{"formula": "monoclinic BiB2O4F", "sg": "Cm", "experimental value": "BiB2O4F (P32): band gap 4.43 eV (powder, 295 K, UV-Vis diffuse reflectance)", "xc": "HSE06", "theoretical least direct gap [eV]": 5.37, "density [g/cm³]": 3.98}
{"formula": "tetragonal RaRu2B2", "sg": "I4/mmm", "xc": "r2SCAN", "volume [Å³/atom]": 18.8}
{"formula": "monoclinic TmAg2SbS4", "sg": "P2", "xc": "a switching path (energies and Berry phases in r²SCAN)", "ideal switching field [MV/cm]": 13.2}
{"formula": "hexagonal Li2Sb", "sg": "P-62m", "case": "wavelength: 555, thickness: 10", "xc": "PBEsol, for the best-conducting or the mean polarisation", "remark": "above a zero of ε1 at 2.64 eV that is too damped to count", "energy of the lowest plasmon for the best-conducting or the mean polarisation [eV]": 12.98}
{"formula": "K2Ge3O7", "sg": "C2/c", "xc": "r²SCAN+rVV10", "density [g/cm³]": 4.52, "energy above competing phases [meV/atom]": 34, "cohesive energy [eV/atom]": 4.78}
{"formula": "monoclinic IrSbAs", "sg": "P2_1/c", "xc": "HSE06", "theoretical least direct gap [eV]": 1.35}
{"formula": "LiPdPtBe", "sg": "F-43m", "xc": "PBEsol", "density [g/cm³]": 11.50, "states at Fermi level [per eV per atom]": 0.25}
{"formula": "orthorhombic CsTaMoO6", "sg": "Ima2", "xc": "r²SCAN with independent particles and G0W0's gap", "electronic permittivity by independent particles": 4.44, "Abbe number": 20.0, "spread of the onset of absorption between polarisations [eV]": 0.03, "absorption coefficient at 285 nm [per μm]": 0.00}